Calculated properties

Mn3FeAs4 (space group Pm, no. 6), keeping the Mn3FeP4 lattice by PBE => D(E) averaged from about 0.2 eV below to about 0.2 eV above EF 0.614 states/eV per atom, spin polarization near the Fermi level -55.75 %, maximum site-projected spin moment 1.422 Bohr magnetons
BaTi2O5 (space group C2), -3.6% biaxial strain in the (100) plane by PBEsol => longest Ti–neighbour distance in the first coordination sphere 2.139 Å, strain perpendicular to the (100) plane 2.764 %
3C-carborundum (space group F-43m, no. 216), uniaxial strain ∥ [001]: +1% by PBEsol => mean atomic volume 11 Å^3/atom [lab value: unstrained SiC (F-43m): volume 10.35 Å³/atom (diffraction)]
VCo2Ge (space group Fm-3m, no. 225) by PBEsol => D(E) averaged from about 0.2 eV below to about 0.2 eV above EF 1.089 states/eV per atom, mean carrier speed at the Fermi energy 1.711 10⁵ m/s, spin polarization near the Fermi level 25.33 %, maximum site-projected spin moment 0.934 Bohr magnetons
Sn4GeSi3 (space group Pmm2), +1.2% biaxial strain in the (010) plane by rSCAN => mean atomic volume 28 Å^3/atom
Pt2Mo-type VNi2 by PBEsol => D(E) averaged from about 0.2 eV below to about 0.2 eV above EF 0.855 states/eV per atom, mean carrier speed at the Fermi energy 3.478 10⁵ m/s
GeSb2Se4, two-dimensional crystal, in-plane strain: +0.75%, biaxial by rev-vdW-DF2 (remark: doubtful) => work function Φ 5.8 eV
MgCd2ZnS4 (space group Cm, no. 8), keeping the MgCd2ZnSe4 lattice by r²SCAN => calculated band gap 1.8 eV
Nb3Ag (space group Pm-3m, no. 221) by PBEsol => D(E) averaged from about 0.2 eV below to about 0.2 eV above EF 1.267 states/eV per atom, mean carrier speed at the Fermi energy 3.836 10⁵ m/s
SnSi3 (space group Pmn21, no. 31), keeping the GeSi3 lattice by SevenNet-0 (machine-learned potential) (remark: without LO-TO splitting) => maximum zone-center phonon frequency (no LO-TO splitting) 494 1/cm
Pt5RuGe2Si (space group Pm, no. 6), (100)-plane biaxial strain: -2% by PBE => unit cell dimension a 6.561 Å, b-axis length 3.680 Å, c 6.338 Å, density 15.08 g/cm³, ⟨dNN⟩ 2.431 Å, smallest first-neighbour distance of silicon 2.344 Å
HfSi5N8 (space group I-4, no. 82) by LDA (remark: doubtful: it includes the strain energy of another functional's geometry) => formation energy per atom -1.5 eV per atom
NbW2MoSe8 (space group P3m1, no. 156), (0001)-plane biaxial strain: -1.2% by PBE+D3(BJ) => unit cell dimension a 3.275 Å, c 25.50 Å, density 8.333 g/cm³, ⟨dNN⟩ 2.541 Å, smallest first-neighbour distance of molybdenum 2.526 Å, longest Mo–neighbour distance in the first coordination sphere 2.527 Å
fcc iridium (space group Fm-3m, no. 225) by r²SCAN => mean atomic volume 14 Å^3/atom [lab value: volume 14.15 Å³/atom (diffraction)]
HfTi3O8 (space group P2/m, no. 10), (001)-plane biaxial strain: +1.2% by GFN1-xTB (tight binding) => calculated band gap 1.5 eV
Al4AsN3 (space group P-43m, no. 215) by PBE => density 3.507 g/cm³, ⟨dNN⟩ 2.026 Å, unit cell dimension a 4.740 Å, mean N-site bond distance (CN = 4) 1.992 Å
LiPrTl2 (space group R-3m, no. 166), (10-10)-plane biaxial strain: -3.6% by PBE => mean atomic volume 26 Å^3/atom
YCr3Fe4O12 (space group C2/m, no. 12) by PBE+U => formation energy per atom -2.0 eV per atom
NaMgGaO3 (space group C2/c, no. 15) by r²SCAN => me* 0.35 m₀
Cd3MnO4 (space group Pm-3m, no. 221) by PBEsol => maximum site-projected spin moment 4.396 Bohr magnetons
InTaN2F2 (space group P-4m2) by PBE => softest optical mode frequency at q = 0 (negative if unstable) -57.32 1/cm
PbSnO2 (space group P4mm, no. 99) by rev-vdW-DF2 => softest optical mode frequency at q = 0 (negative if unstable) 97.70 1/cm
Cs2LiIrC6N6 (space group Fm-3m, no. 225), (001)-plane biaxial strain: +3.6% by PBEsol => strain energy per atom 6.226 meV per atom, ⟨σ∥⟩ (tension positive) 1.376 GPa
InGa2B3As2P4 (space group P1) by PET-MAD-S 1.6 (machine-learned potential) => Voigt–Reuss–Hill shear modulus 64.03 GPa, modulus of elasticity (Hill average) 157.0 GPa, Poisson's ratio (Voigt–Reuss–Hill average) 0.226, Vickers hardness (empirical model) 9.668 GPa, polycrystalline longitudinal elastic wave velocity vl 6.343 km s⁻¹, speed of sound (shear waves, polycrystal) 3.773 km s⁻¹
niobium monoarsenide (space group I41md, no. 109), uniaxial strain ∥ [100]: +3% by PBEsol (remark: without LO-TO splitting) => maximum zone-center phonon frequency (no LO-TO splitting) 267 1/cm [lab value: unstrained NbAs (non-centrosymmetric body-centred tetragonal (NbAs type), I41md): highest zone-centre phonon 268.2 cm⁻¹ (single crystal, 300 K, polarized micro-Raman)]
CuAuO2 (space group R-3m, no. 166) by PBE => D(E) averaged from about 0.2 eV below to about 0.2 eV above EF 0.507 states/eV per atom, mean carrier speed at the Fermi energy 3.131 10⁵ m/s
Cs2PbSnI6 (space group P4/mmm) by r²SCAN (remark: doubtful: it includes the strain energy of another functional's geometry) => formation energy per atom -1.3 eV per atom
AuCu3-type YSn3 (space group Pm-3m, no. 221), uniaxial strain ∥ [111]: -1.2% by r²SCAN => softest optical mode frequency at q = 0 (negative if unstable) 63.08 1/cm
Sr2ZnReO6 (space group Fm-3m, no. 225) by WC => magnetic moment 0.1 μ_B/atom
V2RuCoSi2 (space group R-3m, no. 166) by PBEsol => formation energy per atom -0.1 eV per atom
FeCoB2 (space group Pmc21), -3.6% biaxial strain in the (001) plane by SCAN => D(E) averaged from about 0.2 eV below to about 0.2 eV above EF 0.333 states/eV per atom, spin polarization near the Fermi level -45.28 %, maximum site-projected spin moment 1.496 Bohr magnetons
TaNbC2 (space group P4/mmm) by r²SCAN => D(E) averaged from about 0.4 eV below to about 0.4 eV above EF 0.321 states/eV per atom